Calculated properties

compound, space group, system, theory, remark, result, lab value
CuAu-I-type PtMn, -, -, AM05, "doubtful: the run may have ended in a false, metastable or unconverged electronic or spin state", mean density of states in a window of roughly ±0.4 eV centred on EF 0.644 states/eV per atom; maximum atom-resolved spin moment 3.410 μB, "ordered moment = 4.3 μB (powder, for Mn, 295 K, neutron diffraction)"
trigonal In3Ga4BSb8, P3m1, uniaxially strained by +1.2% along [11-20], DFT-r2SCAN, -, V/N 30.0 Å³ per atom, -
tetragonal Ba2Ag4InSi3, P-4m2, -, mBEEF, -, mean density of states in a window of roughly ±0.2 eV centred on EF 0.455 states/eV per atom, -
Co2AgNi5, P2, -, PBEsol+DMFT, -, largest persistent d-electron local moment in the paramagnet 1.340 μB; max. instantaneous d moment 1.774 μB; mass enhancement factor 3.056, -
Ag12CuAu, Cmmm, +1% uniaxial strain along [100], DFT-PBEsol, -, V/N 16.3 Å³ per atom, -
orthorhombic Sc3AlGaN5, Imm2, -, DFT-PBEsol, doubtful, direction-averaged optical dielectric constant 9.644; n∞ (orientational average) 3.106, -
monoclinic Pb2BeSnTe4, P2/m, -, SevenNet-l3i5 (machine-learned potential), -, V/N 30.9 Å³ per atom, -
cubic Kr, Im-3m, -, r2SCAN+D3(BJ), doubtful: two programs disagree under rVV10, V/N 47.5 Å³ per atom, -
tetragonal HfZrCoSi2, I-4m2, -, BEEF-vdW, -, mean density of states in a window of roughly ±0.2 eV centred on EF 0.702 states/eV per atom; spin polarization near the Fermi level 32.55 %; maximum atom-resolved spin moment 0.991 μB; magnetocrystalline anisotropy energy (positive for an easy axis) 0.059 meV per atom; magnetocrystalline anisotropy constant K (K > 0 for an easy axis) 0.564 MJ/m³; mL (most magnetic element) 0.048 μB, -
tetragonal NaAlSiS4, I-4, -, DFT-HSE06, -, theoretical band-gap energy 5.16 eV, -
monoclinic In3Sc2N5, C2/m, uniaxially strained by +1% along [001], DFT-r2SCAN, -, a 10.72 Å; lattice constant b 3.262 Å; unit-cell parameter c 8.059 Å; ρ_calc 6.817 g/cc; mean nearest-neighbour distance 2.282 Å; d_min(Sc–first shell) 2.258 Å, -
monoclinic FeCo4Ni8, C2/m, pressure: 4 GPa, DFT-HSE06, -, mean density of states in a window of roughly ±0.4 eV centred on EF 0.337 states/eV per atom; spin polarization near the Fermi level -39.71 %; maximum atom-resolved spin moment 3.289 μB, -